First-principles data

WTiLi2O6 [R3], at 3 GPa; MS2; theoretical smallest direct gap 3.928 eV
zinc-blende SiC; GFN1-xTB (tight binding); theoretical smallest direct gap 3.830 eV [measured: smallest direct gap 5.8 eV (3C, X5v-X1c critical point transition, assigned with band calculation, reflectivity)]
Li3NaSe2 [Cmme]; PBEsol; theoretical smallest direct gap 1.642 eV
Cs2Ge2Br3I3 [Pmmm], at 1.5 GPa; HSE06@PBE; theoretical smallest direct gap 0.793 eV
SnGeSi2O8 [Cmmm], at 10 GPa; HSE06@PBE; theoretical smallest direct gap 4.998 eV
Cd2MgTe3 [P3m1]; HSE06@PBE; theoretical smallest direct gap 1.778 eV
M'-TaLuO4 [P2/c], +2% uniaxial strain along [010], other dimensions held; HSE06@PBE; theoretical smallest direct gap 6.425 eV
Ba2ZnWO6 [Fm-3m], -2.4% uniaxial strain along [110]; WC; theoretical smallest direct gap 3.023 eV
Li2TaNbO6 [R3], +2.4% biaxial strain in the (0001) plane, other dimensions held; PBE0@PBE; theoretical smallest direct gap 6.702 eV
ZrHf2S3Se3, two-dimensional structure, +2% uniaxial strain along a shortest lattice vector; GLLB-SC; theoretical smallest direct gap 1.873 eV
Mg3Zn2CdSe6 [P31m]; HSEsol; theoretical smallest direct gap 2.520 eV
InGa3Se3S [P3m1], +3% uniaxial strain along [1-100]; PBE0+D3(BJ)-ATM; theoretical smallest direct gap 1.756 eV
ZrSi5N8 [Pm]; PBE0@PBE; theoretical smallest direct gap 4.796 eV
AlBiO3 [P4mm]; GW (G0W0 from PBE); theoretical smallest direct gap 3.325 eV
ScB5N6 [P-62m], on the lattice of AlB5N6; PBE+D3(BJ); theoretical smallest direct gap 2.166 eV
orthorhombic SiS2 [Ibam]; HSE06; theoretical smallest direct gap 4.171 eV
GaInY2O6 [P-6m2]; HSE06@PBE; theoretical smallest direct gap 4.201 eV
Si-I; PBEsol0; theoretical smallest direct gap 3.922 eV [measured: smallest direct gap 3.38 eV (298 K, approximate, transition at zone centre, electromodulation reflectance)]
Nb2O5 [Cmmm], +1.2% uniaxial strain along [100]; HSE06@PBE; theoretical smallest direct gap 4.006 eV [measured: unstrained Nb2O5 (orthorhombic, Pbam): band gap 3.5 eV]
GeBi4Te7 [P-3m1], at 4 GPa; HSE06@PBE (remark: doubtful: the step to a band edge, which was taken from another method's bands, may not hold here); theoretical smallest direct gap 0.453 eV [measured: GeBi4Te7 (P-3m1) at ambient pressure: band gap 0.21 eV (electrical resistivity)]
Ti2N2O [Cmc2_1]; HSE06; theoretical smallest direct gap 3.373 eV
Ga2InBiO6 [P-3m1]; LDA; theoretical smallest direct gap 1.685 eV
WTiO5 [Pm]; r2SCANh; theoretical smallest direct gap 2.579 eV
theta-Al2O3 [C2/m], +2.25% shear strain between [001] and [010]; HSE06+D3(BJ); theoretical smallest direct gap 6.564 eV [measured: unstrained Al2O3 (R-3c): band gap 8.8 eV]
ZnSnO2 [P3m1]; HSE06; theoretical smallest direct gap 0.938 eV
AlBNP [P3m1], -2% biaxial strain in the (0001) plane; HSE06@PBE; theoretical smallest direct gap 2.153 eV
CaCN2 [R-3m]; HSE06@PBE; theoretical smallest direct gap 5.591 eV
Zn2CdMgS4 [P3m1], -1.5% uniaxial strain along [0001]; PBE0@PBE; theoretical smallest direct gap 3.535 eV
SrBaTi2O6 [P4/mmm], on the lattice of SrBaHf2O6; PBE; theoretical smallest direct gap 1.631 eV [measured: SrBaTi2O6 (alloy, Pm-3m): smallest direct gap 3.96 eV (film, optical transmittance)]
ZnSe [F-43m], on the lattice of ZnS; LDA; theoretical smallest direct gap 1.759 eV [measured: unstrained ZnSe (wurtzite, P63mc): band gap 2.8 eV (0 K, direct)]
GeSi5N8 [Pm], -2.4% biaxial strain in the (010) plane; HSE06@PBE; theoretical smallest direct gap 5.647 eV
Mg3S2Te [P3m1]; PBE0; theoretical smallest direct gap 2.925 eV